According to HSE, NaNbO₃ (space group P4mm, No. 99) has a calculated minimum direct band gap of 4.042 eV. Experimentally, NaNbO3 (Pbcm) has a smallest direct gap of 4.45 eV (295 K, spectroscopic ellipsometry).
At the r2SCAN0 level, Ge2SbAlTe5 (space group P3m1) (+2% biaxial strain in the (0001) plane, other dimensions held) shows a calculated minimum direct band gap of 1.325 eV.